Simulation summary

1. θ-Al2O3 [C2/m], (100) surface, 11.6 Å film: PBE0@PBE calculated minimum direct energy gap 6.957 eV; vs measured: bulk Al2O3 (sapphire, R-3c): band gap = 9.0 eV (300 K)
2. (0001) rhombohedral Pt3Mg2O8 surface [R-3m, no. 166], t_film = 9.7 Å: HSE06@PBE calculated minimum direct energy gap 3.539 eV
3. (110) zinc-blende BP surface, t_film = 6.4 Å: HSE calculated minimum direct energy gap 2.344 eV; vs measured: BP (F-43m): smallest direct gap = 4.25 eV (film, photo- and electroreflectance)
4. (111) cuprite-type Ag2O surface, t_film = 5.6 Å: HSE calculated minimum direct energy gap 1.578 eV; vs measured: bulk Ag2O (Pn-3m): band gap = 1.2 eV (approximate value)